First-principles data

Calculations on a two-dimensional crystal of TaPtS4 with GGA-PBE yield a lattice constant a of 3.501 Å, a ⟨d_NN⟩ of 2.437 Å, a thickness excluding van der Waals radii of 2.830 Å, an average bond length from Ta to its 6 closest atoms of 2.479 Å and an average bond length from Pt to its 6 closest atoms of 2.436 Å.
With GGA-PBEsol, we obtain for aluminium tantalate (AlTaO4) [C2/m] a lattice constant a of 12.15 Å, a b-axis length of 3.782 Å, a c lattice constant of 6.454 Å, a mass density of 6.391 g/cc, a ⟨d_NN⟩ of 1.866 Å and a conventional unit cell angle β of 107.7 deg. Measurements on it find a = 12.135, b = 3.776, c = 6.449 Å (database entry for the structure in Z. Anorg. Allg. Chem. 596, on the paper's own axes). Measurements on AlTaO4 (alumotantite, Pbcn) find a density of 7.47 g/cm³.
Calculations on Cd_{Na} in sodium hydride (NaH) [I4/mmm] (+1% biaxial strain in the (001) plane, 1/16 doping) with GGA-PBE yield a lattice constant a of 3.455 Å, a c lattice constant of 4.791 Å, an average distance from the impurity site to the 6 nearest atoms of 2.387 Å and a volumetric strain based on volume per atom of 0.045 %.
With r²SCAN, we obtain for Br_{S} (next to 4 Hf and 1 Zr) in ordered Hf0.5Zr0.5GeS [P4mm] (substitution level 1/8) a lattice constant a of 3.651 Å, a c lattice constant of 8.033 Å, an average distance from the impurity site to the 5 nearest atoms of 2.837 Å and a volumetric strain based on volume per atom of 1.807 %.
With GGA-PBEsol, we obtain for Ta2MoCN2 [Pm] a lattice constant a of 2.925 Å, a b-axis length of 2.847 Å, a c lattice constant of 7.714 Å, a mass density of 13.11 g/cc, a ⟨d_NN⟩ of 2.203 Å and an average bond length from Mo to its 6 closest atoms of 2.203 Å.
With DFT-LDA, we obtain for Bi_{Sb} in InGa2As2Sb [P3m1] (substitution level 1/4) a lattice constant a of 4.190 Å, a c lattice constant of 10.28 Å, an average distance from the impurity site to the 4 nearest atoms of 2.652 Å and a volumetric strain based on volume per atom of 0.907 %.
Calculations on As_{S} in cubic cadmium(II) sulfide [F-43m] (substitution level 1/16) with GGA-PBEsol yield a lattice constant a of 5.847 Å, an average distance from the impurity site to the 4 nearest atoms of 2.565 Å and a volumetric strain based on volume per atom of 0.776 %.
Calculations on B1 lanthanum monosulphide with GGA-PBE yield a lattice constant a of 5.878 Å, a mass density of 5.592 g/cc, a ⟨d_NN⟩ of 2.939 Å and an average bond length from S to its 6 closest atoms of 2.939 Å. In experiments on LaS (Fm-3m), a = 5.854 Å (cubic) and the density is 5.75 g/cm³ (cubic).
Calculations on P_{C} in PbGeCSi [R3m] (14.3% P doping) with GGA-PBE yield a lattice constant a of 3.927 Å, a c lattice constant of 19.16 Å, an average distance from the dopant site to its nearest neighbor of 2.254 Å and a volumetric strain based on volume per atom of 4.075 %.
Calculations on Au5CoSn6 [P-3m1] with GGA-PBEsol yield a lattice constant a of 4.231 Å and a c lattice constant of 16.45 Å.
With r²SCAN, we obtain for Sn_{Ga} (4-fold site) in monoclinic gallia (8.33% Sn doping) a lattice constant a of 12.38 Å, a b-axis length of 3.076 Å, a c lattice constant of 5.936 Å, an average distance from the impurity site to the 4 nearest atoms of 2.008 Å and a volumetric strain based on volume per atom of 3.468 %.
With GGA-PBE, we obtain for N_{O} (site 1 of 8) in ordered Mg0.5Zn0.5O [P3m1] (4.17% N doping) a lattice constant a of 3.304 Å, a c lattice constant of 20.77 Å, an average distance from the impurity site to the 4 nearest atoms of 1.993 Å and a volumetric strain based on volume per atom of 0.102 %.
With PBE+D3(BJ), we obtain for Cl_{S} (site 1 of 5) in Sn3S5Se [P3m1] (substitution level 1/20) a lattice constant a of 3.706 Å, a c lattice constant of 17.60 Å, an average distance from the impurity site to the 3 nearest atoms of 2.767 Å and a volumetric strain based on volume per atom of 0.440 %.
With rev-vdW-DF2, we obtain for V substituting for W in WMoSe2Te2 [P-6m2] (1 in 4) a lattice constant a of 3.411 Å, a c lattice constant of 13.49 Å, an average distance from the impurity site to the 6 nearest atoms of 2.524 Å and a volumetric strain based on volume per atom of -0.990 %.
Calculations on AgAl6 [C2/m] with GGA-PBEsol yield a lattice constant a of 8.770 Å, a b-axis length of 4.055 Å, a c lattice constant of 6.506 Å, a mass density of 3.904 g/cc, a ⟨d_NN⟩ of 2.765 Å and a conventional unit cell angle β of 97.42 deg.
Calculations on O_{N} in WC-type tungsten mononitride (substitution level 1/18) with GGA-PBEsol yield a lattice constant a of 2.847 Å, a c lattice constant of 2.912 Å, an average distance from the impurity site to the 6 nearest atoms of 2.307 Å and a volumetric strain based on volume per atom of 1.146 %.